Formula, Symmetry, System, Method, Remark, Result, experimental value
tetragonal Al₆GaAs₇, "I-4m2, #119", "neutral Li interstitial defect, relative to the pure elements, supercell of 28 atoms", MACE-MPA-0 (machine-learned potential), -, formation energy -0.22 eV, -
cubic BiAgCaSr, "F-43m, #216", "substitutional Cd impurity at the Ag site, substituted fraction x = 1/8", r2SCAN meta-GGA, "doubtful: the moment doesn't fit the electron count, so bands are partly filled on this k-mesh", net spin moment of the cell 0.604 μB; largest spin moment on one atom 0.089 μB, -
(110) orthorhombic SnCu₂MgSe₄ surface, "Pmn2₁, #31", 10.6 Å thick, r2SCAN+rVV10, -, electron affinity 4.08 eV, -
Co2Ag3Cu3, C2/m, -, vdW-DF2, -, density of states within about 0.4 eV of the Fermi level 0.681 states/eV per atom; spin polarisation near the Fermi level -55.85 %; largest spin moment on one atom 1.572 μB, -
orthorhombic Mo₂CaO₄, "Cmcm, #63", -, r2SCAN meta-GGA, -, lattice constant a 3.303 Å; lattice constant b 9.439 Å; lattice constant c 10.14 Å, -
Heusler AlCo₂Ta, -, "substitutional Pd impurity at the Co site, substituted fraction x = 1/16", GGA-PBEsol, -, density of states within about 0.4 eV of the Fermi level 0.594 states/eV per atom; spin polarisation near the Fermi level -6.37 %; net spin moment of the cell 14.49 μB; largest spin moment on one atom 1.021 μB, -
Mo2C, R-3m, -, GGA-PBEsol, -, volume 12.1 Å³/atom, -
Hf3Ta2Se10, C2/m, -, rVV10, -, formation energy -1.04 eV/atom, -
(10-10) rhombohedral Rh₄TiMg₃ surface, "R-3m, #166", 3.8 Å thick, HSE06 hybrid DFT, doubtful: it includes the strain energy of another functional's geometry, surface energy 2.00 J/m2, -
Pd5Au2Cu, I4/mmm, -, TM, -, density of states within about 0.4 eV of the Fermi level 1.073 states/eV per atom, -
rhombohedral BiSr₃O₆, "R-3, #148", "substitutional Ba impurity at the Sr site (site 2 of 2), Ba doping level: 8.33%", GGA-PBEsol, -, density of states within about 0.4 eV of the Fermi level 1.034 states/eV per atom, -
(100) monoclinic Al₃Cu₄Ir₃ surface, "P2/m, #10", 11.3 Å thick, GGA-PBEsol, -, work function 4.66 eV, -
orthorhombic Ni₂PdPt₂Fe₅, "Pmmm, #47", -, HSE12s, -, calculated band gap 0.00 eV, -
orthorhombic PtCr₃Zr₈, "C222, #21", -, MACE-MPA-0 (machine-learned potential), -, formation energy -0.05 eV/atom, -
(110) tetragonal Fe₅Ta₄Sc surface, "P4/mmm, #123", 8.6 Å thick, HISS, -, net magnetic moment 0.64 μB/atom, -
tetragonal CdPt₅P, "P4/mmm, #123", "neutral antisite P on the Pt sublattice (11-fold site), relative to the pure elements, supercell of 28 atoms", r2SCAN meta-GGA, -, formation energy 1.03 eV, -
rhombohedral GaIn₃Ba₂O₈, "R-3m, #166", -, GGA-PBEsol, doubtful: the cell and its end members may not have kept one structure, energy of mixing from BaIn2O4 and BaGa2O4 in the Fd-3m structure 0.670 meV/atom, -
monoclinic KCs₂HSe₂O₈, "C2/m, #12", -, vdW-DF-cx, -, mean electron effective mass 0.64 m_e, -
InSe2, -, "neutral Se-on-In antisite in a sheet, 24-atom cell, In-rich", HSE06 hybrid DFT, doubtful: it includes the strain energy of another functional's geometry, formation energy 3.73 eV, -
inverse Heusler CoFe₂Ge, -, -, r2SCAN meta-GGA, -, lattice constant a 5.688 Å; density 8.782 g/cm³; mean distance to the nearest neighbour 2.463 Å; shortest distance between two atoms 2.463 Å, "a = 5.76 Å (polycrystal, 295 K, X-ray diffraction)"
tetragonal CdY₂Se₄, "I4₁/amd, #141", "substitutional Bi impurity at the Se site, substituted fraction x = 1/16", r2SCAN meta-GGA, doubtful, net spin moment of the cell 0.999 μB; largest spin moment on one atom 0.340 μB, -
rhombohedral Pt₄Fe, "R-3m, #166", -, r2SCAN meta-GGA, -, net magnetic moment 0.81 μB/atom, -
(010) orthorhombic Hg₂SeTe surface, "Pmn2₁, #31", 9.0 Å thick, LAK, doubtful: it includes the strain energy of another functional's geometry, surface energy 0.11 J/m2, -
NaBaScSi2O7, P21/m, "H substituting for O (site 1 of 5), 1 in 14", GGA-PBEsol, -, calculated widest gap near the Fermi level 2.942 eV; calculated gap between filled and empty levels 0.878 eV, -